DFT results

[BEEF-vdW] Heusler Rh2MnGe in Fm-3m: E_f = -0.47 eV/atom
[r2SCAN] yttrium orthoaluminate perovskite: atomic volume = 10.2 Å³/atom; vs observed: YAlO3 (P63/mmc): volume = 12.34 Å³/atom (diffraction)
[RPBE] bismuthinite (bismuth sulfide) (remark: it relaxed far from the starting structure; the highest of several in any direction): wavenumber of the LO mode at the zone centre = 296 cm^-1
[r²SCAN+D4] HoPO4 in I41/amd (remark: 4f levels left out): computed band-gap energy = 6.91 eV
[LAK] Rb2CO3 in P21/c: lattice constant a = 5.867 Å, unit-cell parameter b = 10.162 Å, c-axis length = 7.119 Å, beta = 99.00 deg
[revPBE+D3] InCdCsTe3 in C2/c, #15 (remark: it relaxed far from the starting structure): atomic volume = 39.4 Å³/atom; vs observed: volume = 39.58 Å³/atom (293 K, diffraction)
[BLYP] monoclinic Ga2S3 in Cc: lattice constant a = 11.762 Å, unit-cell parameter b = 6.712 Å, c-axis length = 7.281 Å, beta = 121.23 deg; vs observed: a = 11.117 Å (monoclinic ordered metal-deficient zinc blende, Cc setting, powder XRD, on the paper's own axes)
[optB86b-vdW] Mn2Al3Si3O11(OH)3 in P21/m: isotropic modulus of rigidity = 77.9 GPa, E_iso = 197 GPa, isotropic transverse contraction ratio = 0.263, c11 = 222 GPa, c12 = 90.7 GPa, c13 = 84.0 GPa
[AM05] gamma-Ni31Si12: c33 = 341 GPa, c44 = 65.5 GPa, c66 = 81.1 GPa
[PBEsol] Bi2Mo3O12 (dibismuth trimolybdenum dodecaoxide) in P2_1/c, #14: computed smallest direct band-gap energy Eg,dir = 2.47 eV; vs observed: band gap = 2.88 eV
[r²SCAN0] LuLa3Se6 in Pnnm, #58: computed band-gap energy = 1.95 eV; vs observed: band gap = 1.26 eV (powder, diffuse reflectance)
[CAM-B3LYP] wurtz-stannite copper zinc silicon sulfide, r2SCAN-optimized structure: computed smallest direct band-gap energy Eg,dir = 5.52 eV; vs observed: smallest direct gap = 3.32 eV (wurtz-stannite, 300 K)